How well do first-principles methods describe BaV13O18 (R-3)?

Volume: calculated: HSE06 10.62 Å³/atom | measured: 10.09 Å³/atom (diffraction)